Calculated properties

Formula	Space group	System	Method	Remark	Result	experimental value
ordered HfPtSe3.5Te0.5	P3m1, No. 156	P = 2 GPa	r2SCAN+rVV10	-	change in volume -5.835 %	-
RbNa2OCl	P4/mbm	-	PBEsol	-	elastic Debye temperature 288.0 K	-
NaCl-type cadmium selenide	-	-	HSE06	doubtful	calculated band gap 0.38 eV	CdSe (P63mc): band gap 1.74 eV (300 K)
MgBaS2	Cmcm, No. 63	-	SevenNet-l3i5 (machine-learned potential)	-	lowest optical phonon at the zone centre (negative if imaginary) -44.95 cm⁻¹	-
Ti6Si2C	P-62m	-	PBEsol	-	density of states within about 0.2 eV of the Fermi level 0.388 states/eV per atom; shear modulus (Hill average) 118.5 GPa; Young's modulus (Hill average) 289.0 GPa; elastic constant C11 329.4 GPa; elastic constant C12 90.00 GPa; elastic constant C13 104.3 GPa	-
indium arsenate (InAsO4)	I41/a, No. 88	-	LDA	-	calculated smallest direct gap 1.316 eV	-
La2Al3Ge	P-6m2	on the lattice of Sr2Al3Ge	PBEsol	-	density of states within about 0.2 eV of the Fermi level 0.489 states/eV per atom; Drude plasma energy (mean over directions) 3.446 eV; Drude plasma energy (in the basal plane) 3.696 eV; Drude plasma energy (along c) 2.884 eV; resistivity times mean free path, ρλ (mean over directions) 20.91 10⁻¹⁶ Ω m²; resistivity times mean free path, ρλ (in the basal plane) 18.30 10⁻¹⁶ Ω m²	-
Al3PtLa2CaGe2	Amm2, No. 38	-	rev-vdW-DF2	-	volume 22.3 Å³ per atom	-
D022 InPd3	-	-	PET-OMAD-S (machine-learned potential)	-	volume 15.6 Å³ per atom	-
Ag2Pt5Pd	Immm, No. 71	-1.6% uniaxial deformation along [001]	r2SCAN+SOC	-	density of states within about 0.2 eV of the Fermi level 0.862 states/eV per atom	-
WBa2O4	I4/mmm, No. 139	-	HSE06	-	elastic constant C33 191.1 GPa; elastic constant C44 45.13 GPa; Poisson's ratio (Hill average) 0.295; longitudinal speed of sound in a polycrystal 5.298 km/s; transverse speed of sound in a polycrystal 2.858 km/s; elastic Debye temperature 382.1 K	-
ThSrF6	Fm-3m, No. 225	-	HSE06	-	calculated smallest direct gap 8.741 eV; shear modulus (Hill average) 16.58 GPa; Young's modulus (Hill average) 44.34 GPa; elastic constant C11 119.5 GPa; elastic constant C12 8.26 GPa; elastic constant C44 5.02 GPa	-
Na4AlInI6	C2/m	-	PBEsol	doubtful: it relaxed to a cell whose proportions differ from the given one's by over 8%	volume 34.5 Å³ per atom	-
ordered Al0.25In0.75Se	Pm-3m, No. 221	-	MACE-MPA-0 (machine-learned potential)	-	elastic Debye temperature 201.9 K	-
CdK2Br2Cl2	C2/m, No. 12	(001)-plane biaxial strain: -2.25%	HSE06	-	lattice constant a 14.36 Å; lattice constant b 4.090 Å; lattice constant c 8.376 Å; density 3.262 g/cm³; mean distance to the nearest neighbour 2.835 Å; shortest distance from Br to its first shell of neighbours 2.842 Å	-
WIn6O12	R-3, No. 148	biaxially strained by +3% in the (0001) plane, cell otherwise fixed	PBEsol	-	static permittivity 96.8	-
ZnHgMg4Te6	P3m1, No. 156	-	HSE06	-	energy of formation -0.83 eV per atom	-
CuRb2Cs3Sb2	R-3m, No. 166	-	rev-vdW-DF2	-	calculated band gap 0.80 eV	-
BeHg3S4	I-42m	+0.5% biaxial strain in the (001) plane	PBEsol	-	calculated band gap 0.44 eV	-
Zn3NF3	Pm-3m, No. 221	-	vdW-DF3-opt2	-	calculated band gap 1.15 eV	-
SnPd2Au	I-4m2, No. 119	at the lattice parameters of AuAg2Sn	mBEEF	-	density of states within about 0.2 eV of the Fermi level 0.510 states/eV per atom; mean Fermi velocity 7.595 10⁵ m/s	-
Mg2PN3	Cmc21, No. 36	-	r2SCAN	-	density 3.122 g/cm³; mean distance to the nearest neighbour 1.780 Å; lattice constant a 9.723 Å; lattice constant b 5.653 Å; lattice constant c 4.707 Å; mean distance from the P site to its 4 nearest neighbours 1.653 Å	a = 9.759, b = 5.635, c = 4.743 Å (diffraction, on the paper's own axes)
Ta3Nb2N5	P-6m2	-	HSE06	doubtful: it includes the strain energy of another functional's geometry	energy of formation -1.29 eV per atom	-
Ir5W3	Amm2, No. 38	at the lattice parameters of V3Ir5	r2SCAN	without LO-TO splitting	top optical phonon 237 cm⁻¹	-
ordered Mo0.5W0.5Ge2	Cmmm, No. 65	-	r2SCAN	-	density 10.49 g/cm³; mean distance to the nearest neighbour 2.664 Å; mean distance from W to its 10 nearest neighbours 2.711 Å; mean distance from Mo to its 10 nearest neighbours 2.710 Å	-
AuNb7	P4/mmm, No. 123	P = 4 GPa	rev-vdW-DF2	-	volume 17.6 Å³ per atom	-
BiMg4SbN6	Cm, No. 8	-	AM05	-	mean electron mass 0.17 electron masses	-
ordered CdS0.25Se0.5Te0.25	I-42m, No. 121	-	r2SCAN	doubtful	lattice thermal conductivity along the c axis at 300 K 5.142 W/(m K)	-
TaAgAl	Imma	-	HSEsol	-	volume 15.9 Å³ per atom	-
AlIn2Sc	P4/mmm, No. 123	-	r2SCAN	-	volume 20.7 Å³ per atom	-
δ-tungsten mononitride	P-6m2, No. 187	(10-10)-plane biaxial strain: +1%	r2SCAN+SOC	-	density of states within about 0.2 eV of the Fermi level 0.524 states/eV per atom; mean Fermi velocity 6.715 10⁵ m/s	-
PtAu3	P4/mmm	on the lattice of NiAu3	SCAN+rVV10	-	density of states within about 0.2 eV of the Fermi level 0.325 states/eV per atom; mean Fermi velocity 9.594 10⁵ m/s	-